Within DFT (LDA), Ca3Ag3PBi2 (space group P-6) (remark: doubtful) is found to have a VRH shear modulus G of 32.76 GPa, a modulus of elasticity (Hill average) of 84.54 GPa, a single-crystal elastic constant C11 of 103.0 GPa, a single-crystal elastic constant C12 of 42.96 GPa, a single-crystal elastic constant C13 of 50.51 GPa and a single-crystal elastic constant C33 of 112.3 GPa.
Within PBE+D3, 1T-SnSe2 (+0.5% uniaxial strain along [11-20]) is found to have a volume per atom of 27 Å^3/atom. In experiments on unstrained SnSe2 (P-3m1), the volume is 25.64 Å³/atom (diffraction).
Within LAK, tetragonal PtLaSi (space group I41md, no. 109) is found to have a mean density of states in a window of roughly ±0.2 eV centred on E_F of 0.553 states/eV per atom.
Within MACE-MPA-0 (machine-learned potential), TiMoSi2 (space group P21/m) (-3.6% uniaxial strain along [001]) (remark: doubtful: it relaxed to a cell whose proportions differ from the given one's by over 8%) is found to have a volume per atom of 14 Å^3/atom.
tetragonal ordered GaP0.4As0.4Sb0.2 (space group I-4m2, no. 119) was studied in r2SCAN+rVV10, where its orientationally averaged effective hole mass (harmonic average) equals 0.150 m0.
Within DFT-PBEsol, tetragonal ordered Ti0.5Hf0.5 (space group P4/mmm, no. 123) is found to have a volume per atom of 19 Å^3/atom.
monoclinic ordered CdAl1.5Ga0.5S4 (space group C2, no. 5) (+1.5% biaxial strain in the (010) plane) was studied in DFT-r2SCAN, where its lattice parameter a equals 8.035 angstrom, its lattice constant b equals 9.952 angstrom, its c-axis lattice parameter equals 8.035 angstrom, its crystallographic density D_x equals 3.267 g/cm³, its mean nearest-neighbor separation equals 2.302 angstrom and its minimum first-shell coordination distance d_min of Cd equals 2.562 angstrom.
Within DFT-r2SCAN, orthorhombic ordered Hf0.25Zr0.5Ti0.25N (space group Pmm2, no. 25) (Pmm2 order with 46% unlike pairs) (remark: doubtful: it includes the strain energy of another functional's geometry) is found to have an energy per atom referenced to the Pmm2-ordered phase with 62% unlike pairs of -11.82 meV atom⁻¹.
Within PET-OMAD-S (machine-learned potential), BAlAsSb (space group R3m) is found to have an E_f of 0.3 eV atom⁻¹.
tetragonal Ni3Pt3Sb2 (space group P-4m2, no. 115) was studied in PET-OMat-S (machine-learned potential), where its lowest optical-branch frequency at the BZ center (negative for an imaginary mode) equals 39.77 1/cm.
Within DFT (LDA), SrFe2PbO6 (space group P4/mmm) is found to have a crystallographic density D_x of 7.809 g/cm³, a mean nearest-neighbor separation of 2.035 angstrom, a lattice parameter a of 3.760 angstrom, a c-axis lattice parameter of 7.560 angstrom and an average distance from the Pb site to its 12 nearest neighbors of 2.675 angstrom.
trigonal In3NPAs (space group P3m1, no. 156) was studied in HSE03, where its calculated energy band gap equals 0.0 eV.
Within RPBE, monoclinic ordered Hf1.5Zr0.5CN (space group Pm, no. 6) (+1% uniaxial strain along [001]) is found to have a mean density of states in a window of roughly ±0.2 eV centred on E_F of 0.249 states/eV per atom.
Pb2CGe (space group P3m1) (at 2 GPa) was studied in rev-vdW-DF2, where its (V − V_0)/V_0 equals -3.799 %.
trigonal Ga9ScLu2 (space group P-3m1, no. 164) was studied in DFT-PBE, where its volume per atom equals 18 Å^3/atom.
Within DFT-HSE06, orthorhombic ordered Hf0.25Ti0.75O2 (space group Immm, no. 71) (+2.25% biaxial strain in the (001) plane, other dimensions held) is found to have a calculated energy band gap of 3.4 eV.